Simulation summary

Formula	Symmetry	System	measured	Theory	Magnetic moment per atom [μ_B/atom]
B2 CoHf	Pm-3m, cubic	-	-	DFT-LDA	0.0
D03 triiron silicide	-	under uniaxial strain of -3.6% in the [110] direction, other dimensions fixed	unstrained Fe3Si (Fm-3m): net moment 1.2 μB/atom (roughly)	DFT (PBEsol)	1.1